Computed values

crystal & space group & method & remark & enthalpy of formation [eV/atom] & experimental value \\
\hline
Pd-In compound Pd3In & P63/mmc & PBEsol & - & -0.45 & Pd3In (I4/mmm): formation enthalpy = -212.6 kJ/mol, or -0.5509 eV/atom (powder, 320 K, liquid-tin solution calorimetry) \\
TiSi3O8 & Pmmm & r2SCAN & - & -2.95 & - \\
Ba2Ir2CoRhB4 & C222 & PBEsol & doubtful: it relaxed to a cell whose proportions differ from the given one's by over 8% & -0.45 & - \\
ScNi4Al & Cmmm & r2SCAN & - & -0.48 & - \\
AlInW2O8 (aluminum indium tungsten oxide) & P-3m1 & PBEsol & - & -2.17 & - \\
MnZn3Se4 (manganese zinc selenide) & P-43m & LDA & - & -0.41 & - \\
LaTeCl & P63mc & PET-OMAD-S+D3(BJ) (machine-learned potential) & - & -1.70 & - \\
SnGe7C2 & I-4m2 & LDA & - & 0.56 & - \\
Ni-Au-In compound Ni2AuIn & P4/mmm & OFR2 & - & -0.12 & - \\
Mg-Ti-Sn compound Mg2TiSn & P4/mmm & vdW-DF3-opt2 & - & -0.16 & - \\
Mn2InC2 (manganese indium carbide) & Cmmm & HSE06 & not the ground state; doubtful & 0.53 & - \\
CuCN & P6mm & r2SCAN & doubtful: it includes the strain energy of another functional's geometry & 0.30 & CuCN (phase not stated): formation enthalpy = 96.2 kJ/mol (298 K) \\
Ba3P2 (barium phosphide) & P-3m1 & PET-OMAD-S (machine-learned potential) & - & -0.98 & Ba3P2 (phase not stated): formation enthalpy = -118 kcal/mol (298 K) \\
Li2GeI4 & C2/m & r2SCAN & - & -1.02 & - \\
SrCd2Si2 (strontium cadmium silicide) & I4/mmm & PBEsol & - & -0.25 & - \\
VMoSi3Ge & Cm & r2SCAN & - & -0.33 & - \\
Cu-Ag-Zn compound Cu2AgZn & Pm & HSE06 & - & -0.01 & - \\
LiInSeTe & R3m & PBEsol & - & -0.67 & - \\
PbCdS2 (lead cadmium sulfide) & R-3m & TM & - & -0.60 & - \\
ZnSb2Se & R3m & HSE06+D3(BJ) & - & -0.26 & - \\
SbInS3 & R3c & r2SCAN & - & -0.50 & - \\
ZrSn2S5Se & P3m1 & MACE-MPA-0+D3(BJ) (machine-learned potential) & - & -0.86 & - \\
stannite Cu2ZnGeS4 & I-42m & vdW-DF-cx & - & -0.53 & - \\
La-Nb-Ru compound LaNb2Ru3 & P4/mmm & r2SCAN & - & -0.28 & - \\